| compound | space group | system | theory | remark | result | experiment |
|---|---|---|---|---|---|---|
| cubic silver oxide | Pn-3m, #224 | +1.5% uniaxial strain along [110] | GGA-PBEsol | - | volume 17 Å³ per atom | unstrained Ag2O (Pn-3m): volume = 17.50 Å³/atom (diffraction) |
| TiSiC2 | P6_3mc, #186 | -3% uniaxial strain along [0001] | GGA-PBE | - | calculated band gap 1.3 eV | - |
| MnCoPtNi | Pmmm, #47 | - | GGA-PBE | - | lattice constant a 3.686 Å; lattice constant b 3.692 Å; lattice constant c 3.719 Å; density 12.06 g/cm³; mean distance to the nearest neighbour 2.609 Å | - |
| CdZn2P2 | P-42m, #111 | - | WC | - | lowest optical phonon at the zone centre (negative if imaginary) -86.68 cm⁻¹ | - |
| TaCu | R-3m, #166 | +2.25% biaxial strain in the (0001) plane | GGA-PBEsol | - | density of states within about 0.2 eV of the Fermi level 0.763 states/eV per atom; mean Fermi velocity 5.042 10⁵ m/s; mean in-plane stress, positive in tension 7.297 GPa | - |
| Zr3CN2 | C2/m | +5.4% shear strain between [001] and [010] | MACE-MPA-0 (machine-learned potential) | - | energy relative to the unstrained cell 17.97 meV/atom; shear stress 8.422 GPa | - |
| hafnium oxide | P4_2/nmc, #137 | -2% biaxial strain in the (110) plane | GGA-PBE | - | lattice constant a 3.567 Å; lattice constant c 5.124 Å; density 10.72 g/cm³; mean distance to the nearest neighbour 2.063 Å; shortest distance from Hf to its first shell of neighbours 2.063 Å; longest distance from Hf to its first shell of neighbours 2.063 Å | unstrained HfO2 (phase not stated): density = 10.108 g/cm³ (X-ray diffraction) |
| ZrTa4C5 | C2/m, #12 | +1.6% biaxial strain in the (001) plane | GGA-PBEsol | - | volume 12 Å³ per atom | - |
| PbTaAsO6 | P312, #149 | - | r²SCAN | - | bulk modulus 119 GPa | - |
| FeSi-type osmium monosilicide | P2_13, #198 | - | PBEsol0 | - | calculated smallest direct gap 1.910 eV | band gap = 0.34 eV (cubic FeSi type, 300 K) |
| Sr2SnNbO6 | P4/mmm | - | r²SCAN | - | density of states within about 0.2 eV of the Fermi level 0.328 states/eV per atom | - |
| LaMnZn2 | P4/mmm, #123 | spins alternating (100) planes | GGA-PBEsol | - | lattice constant a 3.194 Å; lattice constant c 7.203 Å; density 7.335 g/cm³; mean distance to the nearest neighbour 2.758 Å | - |
| ScBi2AlO6 | R3, #146 | - | PET-OMat-S (machine-learned potential) | - | volume 13 Å³ per atom | - |
| HfGe2SiO8 | Pmmm, #47 | +1% uniaxial strain along [001] | GGA-PBEsol | - | lattice constant a 2.905 Å; lattice constant b 6.390 Å; lattice constant c 6.452 Å; density 6.652 g/cm³; mean distance to the nearest neighbour 1.879 Å; shortest distance from O to its first shell of neighbours 1.837 Å | - |
| BST50 | Amm2, #38 | - | MACE-MPA-0 (machine-learned potential) | - | volume 13 Å³ per atom | - |
| Mo2Re | Fmmm, #69 | - | GGA-PBEsol | - | lattice constant a 3.101 Å; lattice constant b 4.407 Å; lattice constant c 13.22 Å; density 13.90 g/cm³; mean distance to the nearest neighbour 2.687 Å; shortest distance from Mo to its first shell of neighbours 2.687 Å | - |
| W3MoO12 | Pmm2, #25 | +3% uniaxial strain along [010], other dimensions held | SevenNet-0 (machine-learned potential) | - | energy relative to the unstrained cell 12.57 meV/atom; uniaxial stress, positive in tension 9.157 GPa | - |
| Ga2Al2PAs3 | Cm, #8 | - | GGA-PBE | - | electron effective mass 0.09 electron masses | - |
| H4MgO2BrCl | Cm, #8 | - | PBE+U | - | calculated smallest direct gap 4.455 eV | - |
| gallium(II) sulfide | F-43m, #216 | - | r²SCAN | doubtful: it includes the strain energy of another functional's geometry | formation energy -0.2 eV per atom | GaS (P63/mmc): formation enthalpy = -196 kJ/mol |
| TiMoN2 | P-6, #174 | +4.5% biaxial strain in the (0001) plane, other dimensions held | optB88-vdW | - | calculated band gap 0.0 eV | - |
| AlB4N5 | R3m, #160 | +1% biaxial strain in the (10-10) plane | GFN1-xTB (tight binding) | - | electron effective mass 2.87 electron masses | - |
| Pt3NiAl4 | R3, #146 | -1.2% biaxial strain in the (0001) plane | GGA-PBEsol | doubtful | density of states within about 0.2 eV of the Fermi level 0.186 states/eV per atom | - |
| K2FeC2O6 | Fdd2, #43 | - | PBE+U | - | formation energy -2.0 eV per atom | - |
| Pb3Hf2NbO9 | P4/mmm, #123 | - | r²SCAN | - | formation energy -2.6 eV per atom | - |
| TiTa | Cmmm, #65 | - | GGA-PBEsol | - | density of states within about 0.2 eV of the Fermi level 1.716 states/eV per atom; mean Fermi velocity 3.675 10⁵ m/s | - |
| TiAl | Pm-3m | on the lattice of TiCu | DFT-LDA | - | calculated band gap 0.0 eV | unstrained TiAl (phase not stated): band gap = 0 eV (metallic, no gap) |
| HfNb2CN2 | P3m1, #156 | - | GGA-PBE | - | density of states within about 0.2 eV of the Fermi level 0.408 states/eV per atom | - |
| CdI2-type platinum diselenide | - | at 0.5 GPa | PBE+D3(BJ) | - | change in volume -0.815 % | - |
| InGaSSe | - | ultrathin sheet | PBE+D3(BJ) | - | electron affinity 4.5 eV | - |
| PbSiGe2 | P3m1, #156 | - | GGA-PBEsol | - | density 6.082 g/cm³; mean distance to the nearest neighbour 2.505 Å; lattice constant a 4.160 Å; lattice constant c 13.87 Å; mean distance from the Pb site to its 4 nearest neighbours 2.646 Å | - |
| NaTaS3 | C2/m, #12 | at 2 GPa | GGA-PBEsol | - | enthalpy relative to the R3m structure -148.9 meV/atom | - |